Q: What does SCAN give for Ta₂NbPO₁₀ [Cm, no. 8] (remark: doubtful)?
A: The hole effective mass (harmonic mean over directions) is 1.708 m₀.

Q: What does GW (G₀W₀@HSE06) give for ordered Hf₀.₅Zr₀.₂₅Ti₀.₂₅O₂ [C2/m, no. 12] ((001) biaxial strain, ε_∥ = +1.5%, ε_⊥ = 0)?
A: The calculated band gap is 4.55 eV.

Task: estimate the r²SCAN result for TiV₂NbO₈ [P2/m, no. 10] (at 5 GPa).
Answer: calculated band gap 0.00 eV

Task: estimate the PET-OMat-S (machine-learned potential) result for CrCdO₂ [R-3m, no. 166] (remark: without LO-TO splitting).
Answer: highest phonon wavenumber at q = 0 (without LO–TO splitting) 522 cm^-1

Q: What does r²SCAN give for MnFe₂Si [P4/mmm, no. 123] (ferromagnetic alignment)?
A: The average volume per atom is 10.8 Å3/atom.
When MnFe2Si (Fm-3m) is measured, the volume is 10.92 Å³/atom (diffraction).

Q: What does PET-OMAD-S (machine-learned potential) give for SrLaAgSTe2 [Cmcm]?
A: The compression modulus is 42 GPa.

Task: estimate the Buckingham (force field) result for TiO2 [I41/amd].
Answer: ΔE relative to P63/mmc -0.10 meV atom⁻¹

Q: What does r²SCAN give for SrZrTeO₆ [P312, no. 149]?
A: The average volume per atom is 14.9 Å3/atom.

Task: estimate the HSE06 result for Cr₃Zn [Cmmm, no. 65].
Answer: wavenumber of the lowest-lying optical phonon at the Brillouin zone centre (negative if imaginary) 84.58 cm^-1

Task: estimate the PBEsol result for Pb₂HgSnTe₄ [P2/m, no. 10].
Answer: density of states within about 0.2 eV of the Fermi energy 0.255 states/eV per atom, Hill-averaged shear modulus G_H 15.86 GPa, Young's modulus (Voigt–Reuss–Hill average) 42.80 GPa, Voigt-Reuss-Hill Poisson ratio ν_VRH 0.349, polycrystalline longitudinal elastic wave velocity v_l 2.875 km/s and shear sound speed (polycrystalline) 1.383 km/s

Q: What does LDA give for nickel monogermanide [F-43m, no. 216]?
A: The formation energy is 0.30 eV per atom.

Task: estimate the r²SCAN+D3(BJ) result for C₂₈H₂₄N₂O₄S₄ [P-1, no. 2] (at 1 GPa) (remark: without LO-TO splitting).
Answer: highest phonon wavenumber at q = 0 (without LO–TO splitting) 3237 cm^-1